DFT results

magnesium chromate in Cmcm, no. 63 was studied in PBEsol, at 300 K with vibrations, where its V(300 K) from PBEsol including phonons equals 12.32 Å^3/atom. Measurements on it find a volume of 11.78 Å³/atom (diffraction).
intermetallic ScHfIr8 in Amm2, no. 38 was studied in PBEsol, at 300 K with vibrations, where its V(300 K) from PBEsol including phonons equals 14.90 Å^3/atom.
Within PBEsol, at 300 K with vibrations, U4ZrC3 in R-3m is found to have a V(300 K) from PBEsol including phonons of 14.91 Å^3/atom.
MgPtO3 in R-3 was studied in PBEsol, at 300 K with vibrations, where its V(300 K) from PBEsol including phonons equals 10.86 Å^3/atom.
3R-LaCuO2 was studied in PBEsol, at 300 K with vibrations, where its V(300 K) from PBEsol including phonons equals 17.79 Å^3/atom. Experiment gives it a volume of 18.10 Å³/atom (diffraction).
KCu6As3 in Cm was studied in PBEsol, at 300 K with vibrations, where its V(300 K) from PBEsol including phonons equals 18.83 Å^3/atom.
Within PBEsol, at 300 K with vibrations, NaLi2As (sodium lithium arsenide) in Fm-3m, no. 225 is found to have a V(300 K) from PBEsol including phonons of 16.82 Å^3/atom.
Within PBEsol, at 300 K with vibrations, Sc2Hf5O13 (scandium hafnium oxide) in P1, no. 1 is found to have a V(300 K) from PBEsol including phonons of 11.29 Å^3/atom.
Within PBEsol, at 300 K with vibrations, Ta3Os in Pm-3n is found to have a V(300 K) from PBEsol including phonons of 16.80 Å^3/atom.
Within PBEsol, at 300 K with vibrations, Li11Sr2N5 (lithium strontium nitride) in Cmmm, no. 65 is found to have a V(300 K) from PBEsol including phonons of 13.30 Å^3/atom.
Within PBEsol, at 300 K with vibrations, Ca3Gd2Nb5N10 (calcium gadolinium niobium nitride) in R-3m, no. 166 is found to have a V(300 K) from PBEsol including phonons of 12.12 Å^3/atom.
RhNbO4 in Imma was studied in PBEsol, at 300 K with vibrations, where its V(300 K) from PBEsol including phonons equals 10.82 Å^3/atom.
UPt2GaSi (uranium platinum gallium silicide) in P4/nmm, no. 129 was studied in PBEsol, at 300 K with vibrations, where its V(300 K) from PBEsol including phonons equals 17.44 Å^3/atom.
Within PBEsol, at 300 K with vibrations, TaNiB (tantalum nickel boride) in Pnma, no. 62 is found to have a V(300 K) from PBEsol including phonons of 10.82 Å^3/atom.
perovskite YGaO3 was studied in PBEsol, at 300 K with vibrations, where its V(300 K) from PBEsol including phonons equals 11.06 Å^3/atom.
CsCd3ScS5 in R3m was studied in PBEsol, at 300 K with vibrations, where its V(300 K) from PBEsol including phonons equals 25.18 Å^3/atom.
NaBeAs (sodium beryllium arsenide) in P4/nmm, no. 129 was studied in PBEsol, at 300 K with vibrations, where its V(300 K) from PBEsol including phonons equals 17.45 Å^3/atom. Experimentally, NaBeAs (P63/mmc) has a volume of 18.85 Å³/atom (diffraction).
Within PBEsol, at 300 K with vibrations, Ca3WO6 in R-3 is found to have a V(300 K) from PBEsol including phonons of 13.85 Å^3/atom. When Ca3WO6 (P21/c) is measured, the volume is 12.91 Å³/atom (diffraction).